Within r2SCAN, Ti₂TaPb in P4/mmm, #123 is found to have a g(EF) of 0.61 per eV per atom.
W₅RhIr₆ in Immm, #71 was studied in r2SCAN, where its g(EF) equals 0.50 per eV per atom.
Within r²SCAN+rVV10, C₁₀H₈O₂ in P2₁, #4 is found to have a bulk modulus K of 13 GPa.
Within r²SCAN+rVV10 shifted to the HSE06 gap, KNaMoS4 in P21/m is found to have a calculated absorption onset relative to the band gap of 0.31 eV, a threshold energy for direct absorption of 10 per micrometer of 2.56 eV, a linear absorption coefficient (direct transitions, 589 nm) of 0.00 per μm and a photovoltaic efficiency limit of a 0.5 μm film from direct optical transitions of 12.7 %.
Within r²SCAN+rVV10, Bi₃SbS₆ in Cmc2₁, #36 is found to have a calculated density of 5.96 g cm⁻³.
Within r2SCAN, Y₁₁In₆Si₄ in I4/mmm, #139 is found to have a volume of 25.5 Å^3/atom.
Within r2SCAN, V₄InC₂P in P6̄m2, #187 is found to have a worst-axis resistivity scaling figure of merit ρ0 × λ of 26.3 ×10⁻¹⁶ Ω m².
Sc₄MgPdAl₂ in R3̄m, #166 was studied in r2SCAN, where its bulk modulus K equals 80 GPa.
C₁₆H₁₃BN₂ in P2₁, #4 was studied in r²SCAN with spin–orbit coupling, where its valence-band spin splitting equals 0.00 meV and its spin-splitting energy ΔE (CB) equals 0.00 meV.
Within r²SCAN+rVV10, bromophenylboronic acid in P1̄, #2 is found to have an electron effective mass for density of states calculations of 2.8 mₑ, a conduction-band effective DOS at 300 K of 1.2e+20 cm⁻³, a ΔE to next CB of 0.01 eV, a valence-band hole effective mass of 2.4 mₑ, an effective hole mass for density of states calculations of 4.0 mₑ and an effective valence band density of states (300 K) of 2e+20 cm⁻³.
Within r2SCAN, SrZnIn₄ in Cmcm, #63 is found to have an abs. cross section per particle volume (small sphere in water, 400–700 nm) of 10 μm²/μm³ and an abs. cross section per particle volume (small sphere in water, 700–1350 nm) of 3.0 μm²/μm³.
PdTiTe₂ in P2₁/c, #14 was studied in r²SCAN+rVV10, where its principal EFG component Vzz at the Pd site equals 7.29 ×10²¹ V/m², its EFG asymmetry parameter η at the Pd site equals 0.16, its Pd NQCC (absolute value) equals 116 MHz, its Pd NQR frequency ν_NQR (highest line) equals 34.7 MHz, its principal EFG component Vzz at the Ti site equals 3.38 ×10²¹ V/m² and its EFG asymmetry parameter η at the Ti site equals 0.89.
GaTeSe₂ in P1, #1 was studied in r²SCAN+rVV10, where its bulk modulus K equals 22 GPa.
Ba8Bi10O27 in R-3 was studied in r2SCAN, where its elastic stiffness constant C15 equals 8.4 GPa.
Within r2SCAN, V2IrN in R3m is found to have a principal EFG component Vzz at the N site of 0.48 ×10²¹ V/m², an EFG asymmetry parameter η at the N site of 0.00, a N NQCC (absolute value) of 0.236 MHz and a N NQR frequency ν_NQR (highest line) of 0.177 MHz.
LaHf₂Zn₉ in R3̄m, #166 was studied in r2SCAN, where its mean atoms-in-molecules (AIM) basin volume for La equals 21.7 Å3, its mean atoms-in-molecules (AIM) basin volume for Hf equals 17.2 Å3 and its mean atoms-in-molecules (AIM) basin volume for Zn equals 16.2 Å3.
HfH₂Se in R3m, #160 was studied in r²SCAN with spin–orbit coupling, where its valence-band spin splitting equals 93 meV and its spin-splitting energy ΔE (CB) equals 150 meV.
Within r²SCAN+U, CoScF₅ in C2/c, #15 is found to have a formation energy of -3.37 eV per atom.
Within r2SCAN, BaCu₂Zn in R3̄m, #166 is found to have a principal EFG component Vzz at the Ba site of -13.3 ×10²¹ V/m², an EFG asymmetry parameter η at the Ba site of 0.00, a Ba NQCC (absolute value) of 75.9 MHz, a Ba NQR frequency ν_NQR (highest line) of 38.0 MHz, a principal EFG component Vzz at the Cu site of 6.87 ×10²¹ V/m² and an EFG asymmetry parameter η at the Cu site of 0.00.
Within r2SCAN, Sc₄Ni₃Ru in P4/mmm, #123 is found to have an ε2^inter(3 eV) of 13 and an ε2^inter(5 eV) of 12.
YRh₆Ga₅ in Cmmm, #65 was studied in r2SCAN, where its volume equals 14.5 Å^3/atom.
Within HSE06, Ba₂AlSiP in P2₁/m, #11 is found to have a calculated smallest valence-to-conduction band separation at the same k-point of 0.90 eV and a bandgap calculated with spin–orbit coupling (SOC) of 0.64 eV.
Within r2SCAN, AgAlSbS₄ in Imma, #74 (remark: metallic, and in good metals electrons carry most of the heat) is found to have a K/G of 3.50, a vl of 4.83 km s⁻¹, a transverse sound velocity of 2.20 km s⁻¹, a mean sound velocity vm of 2.48 km s⁻¹, a θ_Debye of 267 K and a κ_min of 0.67 W/(m K).
bismuth ferrite in C2/m, #12 was studied in r²SCAN+U, where its volume equals 12.3 Å^3/atom. Experimentally, BiFeO3 (R3c) has a volume of 12.36 Å³/atom (296 K, diffraction).
KPbAsCl₆ in P312, #149 was studied in r²SCAN+rVV10, where its principal EFG component Vzz at the K site equals -0.054 ×10²¹ V/m², its EFG asymmetry parameter η at the K site equals 0.00, its K NQCC (absolute value) equals 0.079 MHz, its K NQR frequency ν_NQR (highest line) equals 0.040 MHz, its principal EFG component Vzz at the Pb site equals 7.67 ×10²¹ V/m² and its EFG asymmetry parameter η at the Pb site equals 0.00.
La₄RhSi in C2/c, #15 was studied in r2SCAN, where its real permittivity ε′ at 633 nm equals -0.56 and its ε2 at 633 nm equals 21.
Fe6CoPd5 in Immm was studied in r²SCAN with spin–orbit coupling, where its μ_orb of Co (spins ∥ b) equals 0.063 Bohr magnetons and its orbital contribution to the Co magnetic moment with spins oriented along the c axis equals 0.063 Bohr magnetons.
Within r2SCAN, La₂Mg₄NiPd in Amm2, #38 is found to have a width of the energy range where the principal components of Re ε differ in sign of 0.00 eV and an interband ε2 averaged over 800–2500 nm of 36.
Within r2SCAN, Pd₈Pt₂Zn in C2/m, #12 is found to have a partial DOS of Pd 4d states at EF per eV and Pd atom of 1.32, a partial DOS of Pt 5d states at EF per eV and Pt atom of 1.64 and a partial DOS of Zn 3d states at EF per eV and Zn atom of 0.009.
C₆H₂₄F₂N₁₂O₁₀P₂ in P1, #1 was studied in r²SCAN+rVV10, where its C 2p electron count per atom (filled states) equals 1.8, its band center ε_2p − E_VBM of occupied C states equals -6.09 eV, its H 1s electron count per atom (filled states) equals 0.5, its band center ε_1s − E_VBM of occupied H states equals -7.34 eV, its P 3p electron count per atom (filled states) equals 1.1 and its band center ε_3p − E_VBM of occupied P states equals -4.91 eV.
V₄Cr₂C₃As₃ in C2/c, #15 was studied in r2SCAN, where its max. atomic-sphere spin moment ms equals 1.78 Bohr magnetons and its relative energy of the lowest-lying non-altermagnetic spin structure (lowest altermagnet taken as zero) equals -137 meV per magnetic atom.
Within r²SCAN+U, TiVO4 in Cmmm is found to have an elastic stiffness constant C11 of 513 GPa, an elastic stiffness constant C12 of 23.4 GPa, an elastic stiffness constant C13 of 187 GPa, an elastic stiffness constant C22 of 505 GPa, an elastic stiffness constant C23 of 178 GPa and an elastic stiffness constant C33 of 480 GPa.